Simulation summary

As measured, Zn0.75Mg0.25S (alloy, P63mc) has a band gap of 3.95 eV (film, 300 K, optical transmission).
Q: What does HSE06 hybrid DFT give for MgZn$_3$S$_4$ in P$\bar{4}$3m?
A: The theoretical band gap is 3.6 eV.

Experimentally, LiVO3 (C2/c) has a band gap of 3.1 eV (powder, 295 K, diffuse reflectance).
Task: estimate the DD-r2SCANH result for monoclinic LiVO3 in C2/c.
Answer: theoretical band gap 5.9 eV

Task: estimate the HSE06 hybrid DFT result for Cu$_2$CdO$_4$ in P2/c.
Answer: theoretical band gap 1.7 eV

Task: estimate the HSE06 hybrid DFT result for YCrO4 in I41/a.
Answer: theoretical band gap 1.9 eV

Q: What does HSE06 hybrid DFT give for La$_4$Nd$_2$O$_9$ in C2/m (remark: 4f levels left out)?
A: The theoretical band gap is 4.9 eV.

When La2S3 (phase not stated) is measured, the band gap is 2.8 eV.
Q: What does r2SCAN+rVV10 give for alpha-lanthanum sulfide?
A: The theoretical band gap is 1.3 eV.

Task: estimate the r2SCAN+U result for Ni$_3$O$_4$ in C2/m.
Answer: theoretical band gap 0.0 eV

In the lab, YOF (R-3m) shows a band gap of 7.2 eV (powder).
Task: estimate the HSE06 hybrid DFT result for rhombohedral yttrium oxyfluoride.
Answer: theoretical band gap 6.6 eV

In the lab, SiO2 (amorphous, fused silica) shows a band gap of 8.9 eV.
Q: What does HSE06 hybrid DFT give for SiO$_2$ (silica) in I$\bar{4}$2d?
A: The theoretical band gap is 7.7 eV.

Task: estimate the HSE06 hybrid DFT result for KNiF$_5$ in P2$_1$2$_1$2$_1$.
Answer: theoretical band gap 3.4 eV

Task: estimate the HSE06 hybrid DFT result for K$_4$ZnGa$_{12}$Sb$_4$P$_6$ in I$\bar{4}$3m.
Answer: theoretical band gap 1.3 eV

Q: What does HSE06 hybrid DFT give for Ba$_4$Zr$_3$TeO$_{12}$ in Im$\bar{3}$m?
A: The theoretical band gap is 2.8 eV.